We ran DFT-r2SCAN on AgZnVO4 (Pc, No. 7) and found that its enthalpy of formation is -1.79 eV per atom.

When LiSiON (R3m) is calculated with DFT-HSE06, the enthalpy of formation is -1.84 eV per atom.

We ran DFT-r2SCAN on LiNbB4 (C2/m, No. 12) and found that its enthalpy of formation is -0.49 eV per atom.

We ran DFT-r2SCAN on Ag3Hg(PO4)2 (C2/m, No. 12) and found that its enthalpy of formation is -1.34 eV per atom.

When Cs2SnP2 (Ibam, No. 72) is calculated with DFT-PBE, the enthalpy of formation is -0.40 eV per atom.

When half-Heusler LiCdP (F-43m) is calculated with r²SCANh, the enthalpy of formation is -0.59 eV per atom.

When CdAlPS (I2_12_12_1, No. 24) is calculated with r²SCANh, the enthalpy of formation is -0.80 eV per atom.

We ran DFT-r2SCAN on Li3ScS3 (P63mc) and found that its enthalpy of formation is -1.71 eV per atom.

When CsCdBr3 (P63/mmc) is calculated with DFT-PBE, the enthalpy of formation is -1.29 eV per atom. As measured, CsCdBr3 (P63/mmc) has a formation enthalpy of -743 kJ/mol (powder, 298.1 K, solution calorimetry).

We ran r²SCAN+rVV10 on MgFe2O4 (magnesium ferrite) (Cmcm, No. 63) and found that its enthalpy of formation is -2.01 eV per atom. In experiments on MgFe2O4 (magnesioferrite, Fd-3m), the formation enthalpy is -1427 kJ/mol (298.15 K).

When Bi2Te2Se (R-3m, No. 166) is calculated with HSE06+D3, the enthalpy of formation is -0.33 eV per atom. As measured, it has a formation enthalpy of -102 kJ/mol (at 298 K, by electromotive force measurements).

We ran r²SCAN+U on BaFeSi2O6 (C2/c, No. 15) and found that its enthalpy of formation is -2.88 eV per atom.

We ran DFT-r2SCAN on NiPtO2 (R-3m) and found that its enthalpy of formation is -0.92 eV per atom.

When MnSnF6 (R-3, No. 148) is calculated with r²SCAN+U, the enthalpy of formation is -2.85 eV per atom.

When cesium silver bismuth iodide double perovskite is calculated with r²SCAN+rVV10, the enthalpy of formation is -1.00 eV per atom.

We ran DFT-r2SCAN on LuCuSb2 (P4/nmm) and found that its enthalpy of formation is -0.57 eV per atom.

When Rb2LiBiBr6 (C2/m) is calculated with r²SCAN+rVV10, the enthalpy of formation is -1.44 eV per atom.

When alpha-zirconium nitride iodide (Pmmn, No. 59) is calculated with r²SCANh, the enthalpy of formation is -1.68 eV per atom.

We ran r²SCAN+rVV10 on MgCoAl2 (P2_1/c, No. 14) and found that its enthalpy of formation is -0.25 eV per atom.

When LuCoSi2 (Cmcm, No. 63) is calculated with DFT-r2SCAN, the enthalpy of formation is -0.66 eV per atom.

We ran r²SCAN+rVV10 on Pb3Al2O5Cl2 (I213) and found that its enthalpy of formation is -2.15 eV per atom.

We ran DFT-r2SCAN on KLuP2S6 (P312) and found that its enthalpy of formation is -1.09 eV per atom.

When ZrTiGa (P4/nmm, No. 129) is calculated with DFT-r2SCAN, the enthalpy of formation is -0.54 eV per atom.

We ran r²SCAN+U on NiMo2O6 (P42/mnm) and found that its enthalpy of formation is -1.76 eV per atom.

We ran DFT-HSE06 on Li2PtO2 (Immm) and found that its enthalpy of formation is -1.42 eV per atom.

When LiAg2SI (Fmm2, No. 42) is calculated with r²SCAN+rVV10, the enthalpy of formation is -0.56 eV per atom.

When HfO (hafnium monoxide) (P-62m, No. 189) is calculated with DFT-r2SCAN, the enthalpy of formation is -2.79 eV per atom.

We ran r²SCAN+rVV10 on Rb2MgSb4O12 (P-31m, No. 162) and found that its enthalpy of formation is -1.76 eV per atom.

When Mn4Fe4Co7Si5 (P1) is calculated with DFT-r2SCAN, the enthalpy of formation is -0.38 eV per atom.

We ran r²SCAN+U on CuFeO(PO4) (C2/c, No. 15) and found that its enthalpy of formation is -1.85 eV per atom.

When SrMn3O6 (C2, No. 5) is calculated with DFT-r2SCAN, the enthalpy of formation is -2.33 eV per atom.

We ran DFT-PBE on LaMn2B2 (I4/mmm, No. 139) and found that its enthalpy of formation is -0.26 eV per atom.